Simulation summary

* BAl₃P₃Sb [Amm2, #38]: DFT-HSE06 volume per atom 19.9 Å³ per atom
* InGa₂N₂Sb [Cm, #8]: SG4 volume per atom 18.8 Å³ per atom
* Na₂Ag₂Br₃I [C2, #5]: DFT-HSE06 calculated bandgap energy 3.51 eV
* Ga7PAs4Sb2 [R3m]: DFT-PBEsol (remark: without LO-TO splitting) maximum zone-center phonon frequency (no LO-TO splitting) 344 1/cm
* Hf₂SnSiO₈ [Cmm2, #35]: DFT-PBEsol E_f -2.87 eV/atom
* NbMoCu [P4/nmm, #129]: DFT-HSE06 calculated bandgap energy 0.00 eV
* In₂Ge₂Ga₂Te₃Se₃ [Amm2, #38]: DFT-HSE06 (remark: doubtful: the cell and its end members may not have kept one structure) mixing enthalpy with respect to I4mm InGeGaTe₃ and I4mm InGeGaSe₃ 13.08 meV per atom
* Na₂PtSe₂ [Cmc2₁, #36]: AK13 calculated bandgap energy 1.70 eV
* ZrTaHf₂ [Fm3̄m, #225]: DFT-PBEsol N(E) within ~0.2 eV of EF 1.743 states/eV per atom, mean Fermi speed 3.796 10⁵ m/s, isotropically averaged Drude plasma energy 6.643 eV, product of resistivity and electron mean free path, averaged over directions 5.091 10⁻¹⁶ Ω m²
* MoNb5N6 [P-62m]: r2SCAN+D3(BJ) E_f -1.21 eV/atom
* MgY₂O₄ [Fd3̄m, #227]: DFT-r2SCAN crystal density 4.407 g/cm3, average nearest-neighbour interatomic distance 2.150 Å, cell parameter a 9.292 Å, average Mg-site bond length (4 nearest neighbors) 2.101 Å
* TiPtGe [P6₃/mmc, #194]: SCAN+rVV10 volume per atom 14.9 Å³ per atom
* ordered Ta₀.₅Nb₁.₅Ni [Amm2, #38]: DFT-r2SCAN N(E) within ~0.4 eV of EF 0.835 states/eV per atom, maximum zone-centre vibrational frequency of the computational cell 255.4 1/cm, mixing enthalpy with respect to Fmmm Ta₂Ni and Fmmm Nb₂Ni -0.178 meV per atom
* rocksalt magnesia, under uniaxial strain of +2% in the [001] direction, other dimensions fixed: evGW0@r2SCAN calculated minimum vertical band gap 7.907 eV [measured: unstrained MgO (Fm-3m): band gap 7.8 eV (direct)]
* CdCN₂ (cadmium carbodiimide) [R3̄m, #166]: DFT (LDA) volume per atom 12.5 Å³ per atom [measured: volume 13.10 Å³/atom (diffraction)]
* Nb₅Co [P2/m, #10]: DFT-HSE06 volume per atom 16.5 Å³ per atom
* LaRuIrB₂ [I4̄m2, #119]: DFT (LDA) E_f -0.56 eV/atom
* K₄CdN₂ [R3̄m, #166]: PET-OMAD-S (machine-learned potential) wavenumber of the lowest-lying optical phonon at the Brillouin zone centre (negative if imaginary) 84.63 1/cm
* Ti₂Ge [P4/nmm, #129]: DFT-r2SCAN ρλ figure of merit for c-axis transport 33.28 10⁻¹⁶ Ω m², E − E(P6̄2m) 35.71 meV per atom
* ordered Rb₀.₈K₀.₂H [R3̄m, #166]: DFT-HSE06 calculated bandgap energy 3.98 eV
* CaSnSSe [Pmm2]: DFT-PBEsol wavenumber of the lowest-lying optical phonon at the Brillouin zone centre (negative if imaginary) 35.04 1/cm
* Ta₂Ru [Fmmm, #69]: DFT (LDA) N(E) within ~0.4 eV of EF 0.822 states/eV per atom
* beta-beryllia: SOGGA wavenumber of the lowest-lying optical phonon at the Brillouin zone centre (negative if imaginary) 176.8 1/cm, average electronic part of the relative permittivity 3.073, orientationally averaged refractive index in the long-wavelength limit 1.753, signed birefringence (nε − nω) -0.016 [measured: BeO (P63mc): electronic permittivity 2.93 (infrared Lorentz oscillator parameter); BeO (bromellite, P63mc): size of the birefringence 0.015 (at 589 nm); BeO (hexagonal, P63mc): refractive index 1.719 (293 K)]
* SrNa₂SiTe₄ [I4̄2m, #121]: PET-OMat-S (machine-learned potential) volume per atom 34.9 Å³ per atom
* Cd₂Y [Fd3̄m, #227], lattice fixed to that of Mg₂Y: DFT-HSE06 calculated bandgap energy 0.00 eV
* TaPd2P2 [P-3m1], on the lattice of ZrPd2P2: DFT-PBEsol N(E) within ~0.2 eV of EF 0.521 states/eV per atom, isotropically averaged Drude plasma energy 4.814 eV, ωp (basal plane) 4.634 eV, free-carrier plasma energy in the c direction 5.155 eV, product of resistivity and electron mean free path, averaged over directions 11.91 10⁻¹⁶ Ω m², (ρλ)_ab 12.55 10⁻¹⁶ Ω m²
* Mg3BN3 [P4/mmm], at 8 GPa: PET-MAD-S 1.6 (machine-learned potential) (remark: without LO-TO splitting) maximum zone-center phonon frequency (no LO-TO splitting) 1813 1/cm
* Sc₂MoAl₂Ga [C2/m, #12]: DFT-PBEsol longitudinal sound velocity vl (polycrystalline) 6.466 km/s, transverse elastic wave velocity in the polycrystal 3.745 km/s, θD from the mean sound velocity 476.7 K
* YZr₂Cu [P4mm, #99]: MACE-MPA-0 (machine-learned potential) elastic modulus C44 40.41 GPa, isotropic Poisson ratio (VRH) 0.282, longitudinal sound velocity vl (polycrystalline) 4.345 km/s, transverse elastic wave velocity in the polycrystal 2.393 km/s, θD from the mean sound velocity 281.7 K
* Pb₂CdSnTe₄ [P4mm, #99]: DFT-PBEsol volume per atom 31.3 Å³ per atom
* Ag₂VPO₆ [C2/m, #12], +2% (010) biaxial strain, out-of-plane dimension fixed: DD-r2SCANH calculated minimum vertical band gap 4.133 eV
* CuSn [P21/m]: DFT-HSE06 N(E) within ~0.2 eV of EF 0.281 states/eV per atom, mean Fermi speed 12.07 10⁵ m/s